{"compound": "FePtNi₂", "space_group": "Imma", "method": "MACE-MPA-0 (machine-learned potential)", "average volume per atom [Å³ per atom]": 12.6}
{"compound": "(101̄0) wurtzite CdS surface", "system": "t_film = 3.6 Å", "method": "PBE", "valence band maximum below the vacuum level [eV]": 5.70, "experiment": "CdS (P63mc): ionisation energy = 7.26 eV (photoemission)"}
{"compound": "In3PAsSb", "space_group": "Imm2", "system": "(100) surface, 6.5 Å film", "method": "MACE-MPA-0+D3(BJ) (machine-learned potential)", "E_surf [J/m^2]": 0.65}
{"compound": "Ge3Si3N8", "space_group": "P-6", "system": "O substituting for N (next to 3 Ge), 6.25% O", "method": "mBJ", "remark": "doubtful", "total magnetization of the cell [μB]": 0.926}
{"compound": "Cu₃PS₄", "space_group": "Pmn2₁", "system": "S_Cu⁰ defect (site 2 of 2), 32 atoms per supercell, pure elements as reference", "method": "TPSS", "remark": "doubtful: it includes the strain energy of another functional's geometry", "energy of formation [eV]": 1.94}
{"compound": "InGaAl₂O₆", "space_group": "R3", "system": "Si_Ga defect, 1/4 substitution", "method": "PBE", "unit-cell parameter a [Å]": 5.069, "unit-cell parameter c [Å]": 13.63, "mean distance between the dopant and its 6 nearest neighbours [Å]": 1.838, "volumetric strain based on volume per atom [%]": -0.171}
{"compound": "(001) B1 HfN surface", "system": "t_film = 4.5 Å", "method": "PBEsol", "WF [eV]": 2.21, "experiment": "HfN (Fm-3m): work function = 3.7 eV"}
{"compound": "(001) B19 WIr surface", "system": "t_film = 19.4 Å", "method": "r2SCAN", "WF [eV]": 5.12}